Calculated properties

compound; symmetry; case; functional; result; experiment
GeSi3; #42; -; r²SCAN; "density 2.980 g/cm³; mean distance to the nearest neighbour 2.362 Å; lattice constant a 3.878 Å; lattice constant b 9.443 Å; lattice constant c 9.549 Å; mean distance from the Ge site to its 4 nearest neighbours 2.405 Å"; -
Ta3Sn; Pm-3n; -2.4% biaxial strain in the (001) plane; r²SCAN; "density 15.25 g/cm³; mean distance to the nearest neighbour 2.668 Å; shortest distance from Sn to its first shell of neighbours 2.899 Å; longest distance from Sn to its first shell of neighbours 2.981 Å; strain normal to the (001) plane 1.890 %"; -
Ba2HfZrN4; I-4; -; r²SCAN; "density 6.461 g/cm³; mean distance to the nearest neighbour 2.235 Å; lattice constant a 5.980 Å; lattice constant c 8.629 Å; mean distance from Zr to its 4 nearest neighbours 2.077 Å; mean distance from Hf to its 4 nearest neighbours 2.055 Å"; -
Sr2CuInO3Se; #129; -; HSE; "density 5.905 g/cm³; mean distance to the nearest neighbour 2.289 Å; lattice constant a 4.124 Å; lattice constant c 15.89 Å; mean distance from the Se site to its 4 nearest neighbours 2.531 Å"; a = 4.126 Å (powder XRD)
Rb2NaInCl4; #10; -; HSE; "density 2.870 g/cm³; mean distance to the nearest neighbour 3.093 Å; lattice constant a 7.766 Å; lattice constant b 4.516 Å; lattice constant c 7.868 Å; β of the conventional cell 109.2 °"; -
KNa2AuSe2; #58; -; GGA-PBEsol; "density 4.628 g/cm³; mean distance to the nearest neighbour 2.748 Å; lattice constant a 7.740 Å; lattice constant b 7.758 Å; lattice constant c 5.259 Å; mean distance from the Se site to its 4 nearest neighbours 2.807 Å"; -
Co4AgRuAl4; #10; -; GGA-PBEsol; "density 7.125 g/cm³; mean distance to the nearest neighbour 2.485 Å; lattice constant a 4.689 Å; lattice constant b 2.751 Å; lattice constant c 10.09 Å; β of the conventional cell 98.27 °"; -
AgAl; #141; -; GGA-PBEsol; "density 6.900 g/cm³; mean distance to the nearest neighbour 2.817 Å; lattice constant a 3.984 Å; lattice constant c 8.176 Å; mean distance from the Al site to its 12 nearest neighbours 2.842 Å"; -
Ta2V2CN3; #25; -; r²SCAN; "density 10.83 g/cm³; mean distance to the nearest neighbour 2.142 Å; lattice constant a 2.879 Å; lattice constant b 5.555 Å; lattice constant c 4.962 Å; mean distance from the V site to its 6 nearest neighbours 2.139 Å"; -
KSrBiI6; P312; -; r²SCAN; "density 4.140 g/cm³; mean distance to the nearest neighbour 3.173 Å; lattice constant a 8.179 Å; lattice constant c 7.596 Å; mean distance from the Sr site to its 6 nearest neighbours 3.281 Å"; -
TlTeO3F; #11; -; r²SCAN; "density 6.461 g/cm³; mean distance to the nearest neighbour 1.997 Å; lattice constant a 4.522 Å; lattice constant b 7.098 Å; lattice constant c 6.471 Å; β of the conventional cell 99.05 °"; -
AgZnInS3; #8; -; r²SCAN; "density 4.663 g/cm³; mean distance to the nearest neighbour 2.382 Å; lattice constant a 13.31 Å; lattice constant b 3.961 Å; lattice constant c 5.753 Å; β of the conventional cell 115.6 °"; -